Crystal & Space group & Case & Theory & Remark & Result & lab value \\
\hline
CrNi₄ & I4/m & - & MEAM (force field) & - & average volume per atom 11.1 Å³/atom & - \\
FeCoPd₃ & R3m & - & EAM (force field) & - & elastic tensor component C44 50.64 GPa; maximum phonon frequency at Γ (simulation cell) 250.7 cm⁻¹; isotropic Poisson ratio (VRH) 0.358; longitudinal acoustic velocity (polycrystalline average) 4.984 km/s; polycrystalline transverse sound velocity 2.342 km/s; Debye temperature (elastic) 329.1 K & - \\
CsBaSb & P4/nmm & - & r²SCAN & doubtful & directional harmonic mean hole mass ⟨1/m_h*⟩⁻¹ 1.000 m_0 & - \\
post-perovskite calcium iridate & - & - & PBEsol+SOC & - & net spin moment 0.01 Bohr magnetons per atom & saturation moment per atom = 0.008 μB (polycrystal, 5 K, SQUID magnetometry) \\
Sc₃TiNi₂ & P4/mmm & - & GGA-PBEsol & - & E_f -0.28 eV/atom & - \\
Ta4MoWFe2 & P4/mmm & 1 + 1 superlattice & LDA & - & compression modulus 259 GPa & - \\
YPtPdIn & P63mc & - & r²SCAN & - & calculated electronic band gap 0.00 eV & - \\
Sr₂Pd₄ZnGe₃ & P-4m2 & - & vdW-DF3-opt1 & - & N(E) within ~0.4 eV of E_F 0.521 states/eV per atom & - \\
cubic CaGeO3 perovskite & Pm-3m & - & r²SCAN & - & electron band mass 0.23 m_0 & - \\
In₄HgSeTeS & P2/m & 1/1 SL & HSE & - & calculated electronic band gap 0.00 eV & - \\
Mo₂Ni₃Pt₃ & R-3m & 1/1 SL & GGA-PBEsol & - & calculated electronic band gap 0.00 eV & - \\
AgCO₃ & R-3c & - & MS-B86bl & - & N(E) within ~0.4 eV of E_F 0.484 states/eV per atom & - \\